BaSrZr2O6 (Amm2, No. 38), +2.4% [001] uniaxial strain
functional: DFT-PBEsol
maximum first-shell Zr–neighbour separation r_max: 2.147 Å
mean transverse strain ε_trans: -0.597 %

LiInSn2O6 (Pmm2), -1.5% biaxial strain in the (001) plane, other dimensions held
functional: DFT-PBEsol
strain-induced change in total energy: 6.138 meV per atom
direction-averaged in-plane stress σ_ip (positive for tension): -4.441 GPa

SnGeTe2 (R3m), +2% biaxial strain in the (0001) plane
functional: DFT-PBEsol
atomic volume: 29 Å³ per atom

CaHfAl5Sb5 (Cm, No. 8), (010) plane strained biaxially by -0.5%
functional: DFT-PBEsol
maximum first-shell Sb–neighbour separation r_max: 3.586 Å
strain component in the direction normal to (010): 0.441 %

Pb2HfTiO6 (Imm2, No. 44)
functional: DFT-PBEsol
m_e*: 0.85 mₑ

SiSnO4 (Pmn21)
functional: SevenNet-0 (machine-learned potential)
atomic volume: 10 Å³ per atom

K2TaNbO6 (Pm, No. 6)
functional: HSE06@PBE
calculated direct gap E_g,dir: 4.040 eV

cotunnite-type barium hydride
functional: DFT-PBEsol
ΔH_f: -0.5 eV per atom
measured: formation enthalpy = -40.9 kcal/mol (distorted PbCl2 type)

CaSb2Co2O7 (C2, No. 5)
functional: PBE+U
max. atomic spin moment m_s: 2.920 Bohr magnetons

beta-silicon nitride (P63/m, No. 176), P63/m before relaxation
functional: TPSS
remark: doubtful: it includes the strain energy of another functional's geometry
ΔH_f: -1.2 eV per atom
measured: formation enthalpy = -828 kJ/mol (powder, 298.15 K, fluorine combustion calorimetry)

In2ScAlO6 (P4/mmm, No. 123), lattice parameters set to Bi2ScAlO6 values
functional: DFT-PBEsol
mean NN distance: 2.049 Å
average distance from the In site to its 12 nearest neighbors: 2.757 Å

Mo4HgPb (C2/m, No. 12), at 6 GPa
functional: SevenNet-l3i5 (machine-learned potential)
atomic volume: 17 Å³ per atom